Computed values

At the PBE level, Hg2Na in No. 191 shows a lattice constant a of 5.189 angstrom, a cell parameter along the c axis of 3.319 angstrom, a crystal density of 9.101 g/cm³, an average nearest-neighbor distance of 3.104 angstrom and a minimum distance between any two atoms of 2.996 angstrom. As measured, it has a = 5.029, c = 3.23 Å (modified AlB2 type) and a density of 9.94 g/cm³ (modified AlB2 type).
According to PBEsol, a Cl-for-N substitution (Cl(N)) in rock salt TiN (on 1 of 16 sublattice sites) has a lattice constant a of 4.262 angstrom, an average distance from the dopant site to its 6 nearest neighbors of 2.365 angstrom and a ΔV/V (per-atom volumes) of 4.048 %.
At the PBE level, CoZrH3 in No. 63 shows a lattice constant a of 3.533 angstrom, a b lattice parameter of 10.38 angstrom, a cell parameter along the c axis of 4.321 angstrom, a crystal density of 6.418 g/cm³, an average nearest-neighbor distance of 1.748 angstrom and a minimum distance between any two atoms of 1.613 angstrom. Experimentally, it has a = 3.527, b = 10.463, c = 4.343 Å (powder, 298 K, diffraction, on the paper's own axes) and a density of 6.5 g/cm³.
According to PBE, GeSi5C6 in No. 156 has a lattice constant a of 3.121 angstrom and a cell parameter along the c axis of 15.32 angstrom.
At the PBE level, In substituting for W in a sheet of WMoS4 (1 in 6) shows a lattice constant a of 3.233 angstrom, a b lattice parameter of 5.608 angstrom, a separation of the outermost nuclei along the surface normal of 3.180 angstrom, an average distance from the dopant site to its 6 nearest neighbors of 2.612 angstrom and a relative variation of the area per atom of 3.141 %.
According to PBEsol, an Y-for-Ga substitution (Y(Ga)) in corundum-type Ga2O3 (on 1 of 16 sublattice sites) has a lattice constant a of 5.058 angstrom, a cell parameter along the c axis of 13.55 angstrom, an average distance from the dopant site to its 6 nearest neighbors of 2.208 angstrom and a ΔV/V (per-atom volumes) of 2.777 %.
According to PBEsol, LiAgLu2S4 in No. 6 has a lattice constant a of 6.487 angstrom, a b lattice parameter of 3.858 angstrom, a cell parameter along the c axis of 6.684 angstrom, a crystal density of 5.887 g/cm³, an average nearest-neighbor distance of 2.472 angstrom and an average distance between Li and its 4 nearest neighbours of 2.455 angstrom.
At the r2SCAN level, an In-for-Ga substitution (In(Ga)) in GaAlZnSe4 in No. 82 (on 1 of 5 sublattice sites) shows a lattice constant a of 5.570 angstrom, a cell parameter along the c axis of 11.05 angstrom, an average distance from the dopant site to its 4 nearest neighbors of 2.588 angstrom and a ΔV/V (per-atom volumes) of 1.105 %.
According to PBEsol, a Te-for-Br substitution (Te(Br)) in a sheet of CuCa2O2Br2 (on 1 of 8 sublattice sites) has a lattice constant a of 3.833 angstrom, a separation of the outermost nuclei along the surface normal of 5.957 angstrom, an average distance from the dopant site to its 5 nearest neighbors of 3.037 angstrom and a relative variation of the area per atom of 0.825 %.
At the PBE level, In substituting for Cd in hcp Cd in P63/mmc (1 in 36) (remark: doubtful: the k-mesh, or the interpolation on it, may be too coarse) shows a lattice constant a of 3.001 angstrom, a cell parameter along the c axis of 5.961 angstrom, an average distance from the dopant site to its 12 nearest neighbors of 3.264 angstrom and a ΔV/V (per-atom volumes) of 0.772 %.
At the PBEsol level, an I-for-S substitution (I(S)) in a sheet of Al4Te2SeS (on 1 of 4 sublattice sites) shows a lattice constant a of 3.903 angstrom, a b lattice parameter of 6.699 angstrom, a separation of the outermost nuclei along the surface normal of 5.157 angstrom, an average distance from the dopant site to its 3 nearest neighbors of 2.892 angstrom and a relative variation of the area per atom of 2.162 %.
At the PBEsol level, a N-for-O substitution (N(O)) (next to 3 Al and 1 Mg) in Al4ZnMgO8 in No. 216 (x_N = 3.12%) shows a lattice constant a of 8.115 angstrom, an average distance from the dopant site to its 4 nearest neighbors of 1.948 angstrom and a ΔV/V (per-atom volumes) of 0.506 %.
At the PBE level, In2ZnMg3 in No. 189 shows a lattice constant a of 5.724 angstrom, a cell parameter along the c axis of 4.755 angstrom, a crystal density of 4.527 g/cm³, an average nearest-neighbor distance of 3.020 angstrom and a minimum distance between any two atoms of 2.990 angstrom.
According to PBE, an Al-for-Sn substitution (Al(Sn)) in SnSi4C5 in No. 156 (on 1 of 4 sublattice sites) has a lattice constant a of 3.165 angstrom, a cell parameter along the c axis of 13.12 angstrom, an average distance from the dopant site to its 4 nearest neighbors of 1.980 angstrom and a ΔV/V (per-atom volumes) of -1.980 %.
According to PBE, a 2D slab of NiO has a lattice constant a of 2.704 angstrom, an average nearest-neighbor distance of 1.912 angstrom, a separation of the outermost nuclei along the surface normal of 0.000 angstrom and an average distance between Ni and its 4 nearest neighbours of 1.912 angstrom.
At the PBEsol level, Hf3CN2 in No. 10 shows a lattice constant a of 5.551 angstrom, a b lattice parameter of 3.206 angstrom and a cell parameter along the c axis of 7.839 angstrom.
At the r2SCAN level, Sn substituting for Si in orthorhombic PtSi in Pnma (6.25% Sn) shows a lattice constant a of 5.671 angstrom, a b lattice parameter of 3.629 angstrom, a cell parameter along the c axis of 5.979 angstrom, an average distance from the dopant site to its 8 nearest neighbors of 2.751 angstrom and a ΔV/V (per-atom volumes) of 2.038 %.
According to PBEsol, a Nb-for-W substitution (Nb(W)) in tetragonal WSi2 in No. 139 (on 1 of 9 sublattice sites) has a lattice constant a of 3.209 angstrom, a cell parameter along the c axis of 7.857 angstrom, an average distance from the dopant site to its 10 nearest neighbors of 2.626 angstrom and a ΔV/V (per-atom volumes) of 0.773 %.
At the PBE level, Ir3RuO8 in No. 65 shows a lattice constant a of 6.409 angstrom, a b lattice parameter of 6.410 angstrom and a cell parameter along the c axis of 6.337 angstrom.
At the LDA level, InAg2 in No. 160 shows a lattice constant a of 3.017 angstrom, a cell parameter along the c axis of 20.54 angstrom, a crystal density of 10.17 g/cm³, an average nearest-neighbor distance of 2.840 angstrom and a minimum distance between any two atoms of 2.810 angstrom.
At the r2SCAN level, Ga3In2Sb5 in No. 44 shows a lattice constant a of 4.458 angstrom, a b lattice parameter of 22.33 angstrom and a cell parameter along the c axis of 6.290 angstrom.
At the PBEsol level, YB12 in No. 225 shows a lattice constant a of 7.457 angstrom, a crystal density of 3.502 g/cm³, an average nearest-neighbor distance of 1.794 angstrom and a minimum distance between any two atoms of 1.712 angstrom. Experimentally, YB12 (Fm-3m) has a = 7.5 Å (cubic D2f) and a density of 3.44 g/cm³ (cubic, theoretical density).
At the PBEsol level, Ni3O4 in No. 227 shows a lattice constant a of 8.012 angstrom, a crystal density of 6.200 g/cm³, an average nearest-neighbor distance of 1.891 angstrom and an average distance between Ni and its 4 nearest neighbours of 1.909 angstrom.
According to LDA, Zn2CdMgO4 in No. 6 has a lattice constant a of 5.292 angstrom, a b lattice parameter of 3.272 angstrom and a cell parameter along the c axis of 11.49 angstrom.
At the PBE level, Pb substituting for Ga (site 2 of 3) in Ga6AsN5 in P31m (1 in 18) shows a lattice constant a of 5.867 angstrom, a cell parameter along the c axis of 5.541 angstrom, an average distance from the dopant site to its 4 nearest neighbors of 2.337 angstrom and a ΔV/V (per-atom volumes) of 3.276 %.
According to PBE, SnPbSSe in No. 160 has a lattice constant a of 4.265 angstrom and a cell parameter along the c axis of 20.99 angstrom.
At the PBE+D3(BJ) level, Mo3S4Te2 in No. 8 shows a lattice constant a of 12.77 angstrom, a b lattice parameter of 3.268 angstrom, a cell parameter along the c axis of 9.879 angstrom, a crystal density of 6.391 g/cm³, an average nearest-neighbor distance of 2.467 angstrom and a conventional unit cell angle β of 122.2 °.
According to r2SCAN, CuPt-ordered GaInAs2 in No. 160 has a lattice constant a of 4.165 angstrom and a cell parameter along the c axis of 20.47 angstrom.
According to PBEsol, an Al-for-Cd substitution (Al(Cd)) in CdSnSbBi in No. 160 (x_Al = 25%) has a lattice constant a of 4.670 angstrom, a cell parameter along the c axis of 22.36 angstrom, an average distance from the dopant site to its 4 nearest neighbors of 2.738 angstrom and a ΔV/V (per-atom volumes) of -1.254 %.
At the LDA level, Nb2ScLaO8 in No. 5 shows a lattice constant a of 6.910 angstrom, a b lattice parameter of 10.79 angstrom, a cell parameter along the c axis of 5.009 angstrom, a crystal density of 5.821 g/cm³, an average nearest-neighbor distance of 1.947 angstrom and a conventional unit cell angle β of 130.5 °.
According to PBEsol, a Cl-for-Te substitution (Cl(Te)) in a sheet of HfSeTe (on 1 of 12 sublattice sites) has a lattice constant a of 3.776 angstrom, a separation of the outermost nuclei along the surface normal of 3.416 angstrom, an average distance from the dopant site to its 3 nearest neighbors of 2.655 angstrom and a relative variation of the area per atom of -1.019 %.
At the PBE level, AlSc3N4 in No. 166 shows a lattice constant a of 3.125 angstrom, a cell parameter along the c axis of 30.45 angstrom, a crystal density of 4.213 g/cm³, an average nearest-neighbor distance of 2.194 angstrom and a minimum distance between any two atoms of 2.132 angstrom.